{"compound": "NiMnF8", "space_group": "P21212", "method": "r²SCAN+rVV10", "V/N [A^3/atom]": 10.8}
{"compound": "Pt5Cu3P2", "space_group": "I4/mmm, no. 139", "method": "r²SCAN", "V/N [A^3/atom]": 14.5}
{"compound": "PtSbSe", "space_group": "P213, no. 198", "method": "r²SCAN", "V/N [A^3/atom]": 21.8}
{"compound": "tetragonal SrMoO4", "method": "r²SCAN+U", "V/N [A^3/atom]": 14.6, "observed": "volume 14.55 Å³/atom (diffraction)"}
{"compound": "CsSc4SiTe4", "space_group": "R-3m, no. 166", "method": "r²SCAN+rVV10", "V/N [A^3/atom]": 27.9}
{"compound": "CaY4AgSiBi", "space_group": "Fmmm, no. 69", "method": "GGA-PBEsol", "V/N [A^3/atom]": 25.9}
{"compound": "TlIn3Se4", "space_group": "I422", "method": "r²SCAN+rVV10", "V/N [A^3/atom]": 27.6}
{"compound": "Na14Cd3Sb4O20", "space_group": "P1, no. 1", "method": "r²SCAN", "V/N [A^3/atom]": 12.2}